Within PBE, La2FeAlO6 (P4/mmm) is found to have a volume of 11.3 Å³/atom.
zinc blende Sn0.5Ge0.5 was studied in r²SCAN, where its volume equals 28.8 Å³/atom.
Within optB88-vdW, ordered Sb2Se0.5S0.5 (P-3m1, no. 164) is found to have a volume of 28.8 Å³/atom.
Ga4N3P (P3m1, no. 156) ((10-10)-plane biaxial strain: -3%) was studied in PET-OMat-S (machine-learned potential), where its volume equals 13.2 Å³/atom.
Mn2Pd (P-3m1) was studied in PBE (remark: doubtful), where its volume equals 12.4 Å³/atom.
Within LDA, body-centered cubic lithium is found to have a volume of 18.5 Å³/atom. Experimentally, Li (Im-3m) has a volume of 21.61 Å³/atom (293 K, diffraction).
Within RPBE, InGaAlSb3 (P3m1) is found to have a volume of 33.3 Å³/atom.
Within PBE, GaInNSb (Pmm2, no. 25) is found to have a volume of 22.0 Å³/atom.